Computed values

## Ga2AlP3 (I-4m2, no. 119)
GFN1-xTB (tight binding) results
volume: 22.1 Å³ per atom

## MgZnO2 (P4/mmm, no. 123)
DFT (LDA) results
volume: 9.2 Å³ per atom

## 3C-SiC, -2.4% [110] uniaxial strain
MACE-MPA-0 (machine-learned potential) results
volume: 10.4 Å³ per atom
experimental value: unstrained SiC (F-43m): volume 10.35 Å³/atom (diffraction)

## hcp Zn (P63/mmc, no. 194)
PW91 results
volume: 14.5 Å³ per atom
experimental value: volume 15.21 Å³/atom (diffraction)

## rock-salt PbTe (Fm-3m, no. 225)
PET-OMat-S (machine-learned potential) results
volume: 35.5 Å³ per atom
experimental value: volume 33.61 Å³/atom (298 K, diffraction)

## WSi (Pm-3m, no. 221)
revPBE results
volume: 14.4 Å³ per atom

## CuPt-ordered GaAlAs2
PET-OMAD-S+D3(BJ) (machine-learned potential) results
volume: 22.1 Å³ per atom

## zhangpeishanite (BaFCl)
PET-OMAD-S+D3(BJ) (machine-learned potential) results
volume: 21.9 Å³ per atom
experimental value: volume 23.25 Å³/atom (diffraction)